Simulation summary

CeFr₃F₆ (#12)
functional: r2SCAN+U
mean Bader atomic volume of francium: 42.8 Å³
mean Bader atomic volume of cerium: 18.4 Å³
mean Bader atomic volume of fluorine: 19.3 Å³

TiNiRuIr (Pmmm), 193Ir Mössbauer spectrum
functional: r2SCAN meta-GGA
Ir Mössbauer isomer shift with respect to iridium metal: 1.43 mm/s

IrRuTaSc (#216)
functional: r2SCAN meta-GGA
electron occupation of the 3d subshell per scandium atom: 1.9
normalized first moment of the occupied Sc 3d projected density of states about E_F: -3.44 eV
electron occupation of the 5d subshell per tantalum atom: 3.8
normalized first moment of the occupied Ta 5d projected density of states about E_F: -3.70 eV
electron occupation of the 4d subshell per ruthenium atom: 7.4
normalized first moment of the occupied Ru 4d projected density of states about E_F: -3.19 eV

Ni₂Co₄Y₃ (#187)
functional: r2SCAN meta-GGA
ħω_p: 2.52 eV
rms band velocity at the Fermi level: 2.44 ×10⁵ m/s
ρ_0λ product: 23.6 ×10⁻¹⁶ Ω m²
ħω_p,min: 1.30 eV
largest principal plasma frequency: 2.94 eV
ρ × λ (best axis): 17.7 ×10⁻¹⁶ Ω m²

Pb₃O₄ (lead(II,IV) oxide) (#55)
functional: r2SCAN meta-GGA
band-gap shift per unit pressure: -41.8 meV/GPa
computed volumetric deformation potential of the energy gap: 1.62 eV
computed volume deformation potential of the minimum direct band gap: -1.65 eV
hydrostatic bulk modulus: 38.7 GPa

SrPb2PtO6 (P21/c)
functional: r2SCAN meta-GGA
L* (CIELAB colour): 48
CIE a*: -4
CIELAB yellow-blue coordinate b*: -9
C*_ab: 10

Sr3Cu2Zn4 (P-6m2)
functional: r2SCAN meta-GGA
volume: 24.2 Å3/atom

K₂CeP₂O₈ (#14)
functional: HSE06 hybrid DFT
computed bandgap energy: 3.12 eV
observed: band gap = 2.46 eV (optical absorption)